graphite (carbon) in P6<sub>3</sub>/mmc / DFT-LDA / atomic volume: 9 Å³/atom [measured: volume = 8.82 Å³/atom (diffraction)]
NbMoS<sub>4</sub> in P-6m2 / rev-vdW-DF2 (remark: without LO-TO splitting) / ω<sub>max</sub>(Γ): 443 1/cm
Mg<sub>2</sub>Zn<sub>2</sub>S<sub>3</sub>Se in P3m1 / HSE / calculated E<sub>g</sub>: 3.0 eV
Ga<sub>6</sub>P<sub>5</sub>As in Cm / HSEsol / calculated E<sub>g</sub>: 2.1 eV
InAlN<sub>2</sub> in P3m1, ordered P3m1 structure with 38% unlike-atom pairs / GGA-PBE / atomic volume: 13 Å³/atom
MoVSe<sub>4</sub> in P-6m2 / r2SCAN+rVV10 / magnetic moment: 0.2 μ_B/atom
FeCoPt2 in Pmmm / r²SCAN / magnetic moment: 1.5 μ_B/atom
zinc-blende boron phosphide, (111)-plane biaxial strain: -4.5%, cell clamped out of plane / GGA-PBEsol / ΔE vs. the undeformed cell: 75.43 meV/atom / half-trace of the in-plane stress tensor (compression negative): -25.41 GPa
Hf<sub>2</sub>Si<sub>4</sub>C<sub>5</sub> in R-3m / rev-vdW-DF2 (remark: doubtful: it includes the strain energy of another functional's geometry) / formation energy per atom: -0.3 eV atom⁻¹
Ga4SbAs3 in P-43m, on the lattice of In4SbAs3 / PET-OMat-S (machine-learned potential) / B<sub>0</sub>: 18 GPa
Ir<sub>2</sub>Si in P6<sub>3</sub>/mmc / GGA-PBEsol / electronic density of states near the Fermi level (within about 0.2 eV): 0.502 states/eV per atom
ilmenite-type MnSnO3 in R-3, -0.75% biaxial strain in the (0001) plane / GGA-PBE / magnetic moment: 0.0 μ_B/atom
YRu<sub>2</sub>P<sub>2</sub> in I4/mmm / PET-OMat-S (machine-learned potential) / atomic volume: 16 Å³/atom
cubic strontium titanate in Pm-3m, sheared by +0.75% between the [110] and [001] axes / CHGNet 0.3.0 (machine-learned potential) / wavenumber of the lowest-lying optical phonon at the Brillouin zone centre (negative if imaginary): -69.68 1/cm
GeF<sub>2</sub> (germanium difluoride) in Pnma / DFT-LDA / calculated minimum vertical band gap: 4.255 eV
HgCd3S3Se in P3m1 / optB88-vdW / formation energy per atom: -0.6 eV atom⁻¹